Computed values

[PBEsol] Cu2ZnSnSe4 (CZTSe) (space group I-42m, tetragonal): volume = 22.7 Å³/atom [experiment: volume 22.93 Å³/atom (diffraction)]